NiPS [P21, no. 4]
functional: DFT-r2SCAN
volume: 15.6 Å³ per atom
experimental value: NiPS (P213): volume = 14.16 Å³/atom (diffraction)

intermetallic HfPdAl [P-62m, no. 189]
functional: DFT-r2SCAN
volume: 17.3 Å³ per atom

magnesium palladium silicide MgPd2Si2 [I4/mmm, no. 139]
functional: DFT-r2SCAN
volume: 16.3 Å³ per atom

Ta4PtB2 [Cmmm]
functional: DFT-PBE
volume: 14.1 Å³ per atom

aluminum orthophosphate-34
functional: DFT-r2SCAN
volume: 22.8 Å³ per atom
experimental value: AlPO4 (P3221): volume = 12.88 Å³/atom (298 K, diffraction)

Ta2RhIrSn2 [I-42d]
functional: r2SCAN+rVV10
volume: 19.4 Å³ per atom

lithium cobalt germanide LiCo3Ge2 [P6/mmm, no. 191]
functional: DFT-r2SCAN
volume: 13.9 Å³ per atom

K2PtC2 [P63/mmc]
functional: DFT-r2SCAN
volume: 23.4 Å³ per atom

lutetium vanadium boride LuVB4 [Cmmm, no. 65]
functional: DFT-r2SCAN
volume: 9.6 Å³ per atom

RbGaSb2 [P42/ncm]
functional: r2SCAN+rVV10
volume: 35.3 Å³ per atom

ordered VSe0.25S0.75 [Cmcm, no. 63]
functional: DFT-r2SCAN
volume: 16.3 Å³ per atom

Sr2H2S3O12 [C2/c, no. 15]
functional: r2SCAN+rVV10
volume: 11.9 Å³ per atom

phosphorus trihydride [P213, no. 198]
functional: r2SCAN+D4
volume: 13.8 Å³ per atom

TaRhP [Pnma]
functional: DFT-r2SCAN
volume: 14.1 Å³ per atom

lanthanum platinum germanide LaPtGe [R32, no. 155]
functional: DFT-r2SCAN
volume: 22.4 Å³ per atom

TaLuKRbO5 [P4/nmm, no. 129]
functional: DFT-r2SCAN
volume: 16.0 Å³ per atom